revPBE+D3 run on SmNaP₂S₆ (No. 14) finished: volume per atom = 21 Å³ per atom [observed: volume 21.80 Å³/atom (diffraction)]
PBE0 run on ottemannite tin sesquisulfide finished: volume per atom = 25 Å³ per atom [observed: volume 23.34 Å³/atom (diffraction)]
PBE0 run on lithium trihydrogen selenite (No. 7), on the r2SCAN structure finished: calculated smallest direct band-gap energy E_g,dir = 6.72 eV [observed: optical gap 4.9 eV (single crystal, 293 K, optical absorption edge)]
BEEF-vdW run on barium magnesium fluoride (No. 36) finished: elastic stiffness coefficient c33 = 91.7 GPa, elastic stiffness coefficient c44 = 16.8 GPa, elastic stiffness coefficient c66 = 27.4 GPa